Compound & Symmetry & Case & Theory & Remark & Highest-frequency Γ mode without LO–TO splitting [cm⁻¹] & lab value \\
\hline
ScAg3As2O8 & C2/m & uniaxially strained by +2% along [010] & DFT (PBEsol) & without LO-TO splitting & 814 & - \\
Ba2SrNSb & P4/mmm & using the Ba2SrNBi cell parameters & DFT (r2SCAN) & without LO-TO splitting & 138 & - \\
BeCdSn2As4 & I-4 & - & DFT (r2SCAN) & without LO-TO splitting & 473 & - \\
SrCd3Ga & I4mm & - & DFT (r2SCAN) & without LO-TO splitting & 178 & - \\
Na2CaHfTe4 & P2/m & - & DFT (r2SCAN) & without LO-TO splitting & 208 & - \\
Mg3ZnSe4 & Amm2 & +2% biaxial strain in the (010) plane, other dimensions held & DFT (r2SCAN) & without LO-TO splitting & 300 & - \\
InGa5P3Sb3 & P3m1 & - & DFT (r2SCAN) & without LO-TO splitting & 354 & - \\
LuPb & Cmcm & - & hybrid DFT (HSE06) & without LO-TO splitting & 126 & - \\
NiAs-type NbS & P63/mmc & - & MACE-MPA-0 (machine-learned potential) & without LO-TO splitting & 382 & - \\
ordered CdS0.5Te0.5 & R3m & - & PET-OMAD-S (machine-learned potential) & without LO-TO splitting & 283 & - \\
LuY2N3 & Imm2 & - & hybrid DFT (HSE06) & without LO-TO splitting & 560 & - \\
CsCl-type iron monosilicide & - & biaxially strained by +2% in the (111) plane & WC & without LO-TO splitting & 373 & unstrained FeSi (cubic B20, P213): highest zone-centre phonon 436 cm⁻¹ (Raman scattering) \\
ZrNi2P2 & I4/mmm & - & DFT (PBEsol) & without LO-TO splitting & 447 & - \\
WAl & Fd-3m & - & PET-OMAD-S (machine-learned potential) & without LO-TO splitting & 339 & - \\
Cd5S2Se2Te & R3m & - & DFT (PBEsol) & without LO-TO splitting & 282 & - \\
MgPt2Ni & Cmmm & - & DFT (PBEsol) & without LO-TO splitting & 340 & - \\